| crystal | space group | case | theory | remark | result | expt. |
|---|---|---|---|---|---|---|
| O$_2$SrTl$_2$ | P6$_3$mc, hexagonal | - | rev-vdW-DF2 | - | average volume per atom 21 Å3/atom | - |
| Bi23IrO36 | P1 | (110) surface | r2SCAN | - | surface energy per unit area 0.3 J/m² | - |
| PbSnP4N8 | Pc | - | G0W0 with spin-orbit coupling | - | calculated band gap E$_g$ 3.8 eV | - |
| Li5Mo7N12 | Pm | - | r2SCAN | - | average volume per atom 9 Å3/atom | - |
| scheelite SrWO4 | I41/a | - | r2SCAN | - | average volume per atom 15 Å3/atom | - |
| lead(II) bromide (PbBr$_2$) | P$\bar{3}$m1, trigonal | - | r2SCAN+rVV10 | - | shear modulus G 7 GPa; E-modulus 19 GPa | - |
| Sr9C28O6 | P312 | - | r2SCAN+rVV10 | - | average volume per atom 12 Å3/atom | - |
| kotulskite (palladium monotelluride) | - | - | PBEsol | - | average volume per atom 21 Å3/atom | volume 21.17 Å³/atom (diffraction) |
| La$_{12}$O$_{24}$Sn$_2$SrTc | R3, rhombohedral | - | r2SCAN | the magnetic order is undecided | maximum local moment m$_{max}$ 1.73 μ_B; saturation magnetization 0.05 T; energy advantage of parallel spin alignment over the best alternative arrangement 0.0 meV per magnetic atom | - |
| F$_3$GaNa$_2$O$_4$S | Pbcn, orthorhombic | - | r2SCAN | - | magnetic moment 0.0 Bohr magnetons per atom | - |
| CsZn4Al5Te12 | P1 | - | the study of doping limits (r2SCAN+rVV10, against HSE06's band edges) | - | p-type Fermi-level pinning energy above the valence-band maximum 0.60 eV; n-type doping limit below the conduction band minimum 0.96 eV; lower of the two doping limits, each measured into the gap from its band edge 0.60 eV | - |
| cesium strontium iodide (CsSrI$_3$) | Cmcm, orthorhombic | (130)-oriented surface | r2SCAN | - | surface energy per unit area 0.1 J/m² | - |
| O$_5$PTc | P4/n, tetragonal | - | r2SCAN | - | magnetic moment 0.0 Bohr magnetons per atom | - |
| CaLu$_2$O$_4$ | Cmcm, orthorhombic | - | r2SCAN | - | ΔH$_f$ -3.6 eV atom⁻¹ | - |
| AuO$_6$TaW | C222$_1$, orthorhombic | - | r2SCAN+U | - | shear modulus G 41 GPa; E-modulus 111 GPa | - |
| titanium carbide (TiC) | P6$_3$/mmc, hexagonal | Cu in dilute solid solution | r2SCAN | - | enthalpy of dissolution per Cu atom 2.22 eV; enthalpy of dissolution per Cu atom at saturation 2.22 eV; change in crystal volume on incorporating a single copper impurity 8.7 Å3; ΔH$_{sol}$(saturation) − ΔH$_{sol}$(elemental reference) 0.00 eV | - |
| NaS$_6$ScZr$_2$ | P$\bar{3}$1m, trigonal | - | r2SCAN | - | ion-clamped dielectric constant (r²SCAN) 6.21 | - |
| PbSm₂ZrO₇ | P4₁22 | - | HSE06 | 4f levels left out | calculated band gap E$_g$ 3.4 eV | - |
| cation-ordered orthorhombic zinc titanium nitride | - | - | HSE06 | - | calculated direct band gap 3.98 eV | - |
| AgAsO$_4$Sr | Cmcm, orthorhombic | - | HSE06 | - | calculated direct band gap 4.11 eV | - |
| PdRu$_2$ | P$\bar{3}$m1, trigonal | - | r2SCAN | - | density 12.23 g/cm³; ΔE vs. competing phases 54 meV per atom; cohesive energy per atom 5.51 eV atom⁻¹; DOS(E$_F$) 1.12 per eV per atom | - |
| Na$_2$Ni$_7$O$_{14}$ | R$\bar{3}$, rhombohedral | - | r2SCAN+U | with most of the surface rearranged | fractional area of the dominant set of symmetry-equivalent faces on the Wulff polyhedron 56 %; elongation of the crystal's equilibrium form 1 | - |
| BiAlO3 | Pmc21 | - | r2SCAN | - | electron DOS mass 0.57 m_0; density of states effective mass of holes m$_{dh}$ 0.78 m_0; smallest splitting between the lowest and next conduction bands near the conduction band minimum 0.00 eV; lightest principal electron mass 0.35 m_0; m*$_e$ along the heaviest axis 0.37 m_0; magnitude of the exchange splitting of the conduction band edge 0.00 eV | - |
| MgPd$_4$(221) slab | P2$_1$3, cubic | - | r2SCAN | - | surface energy per unit area 1.5 J/m² | - |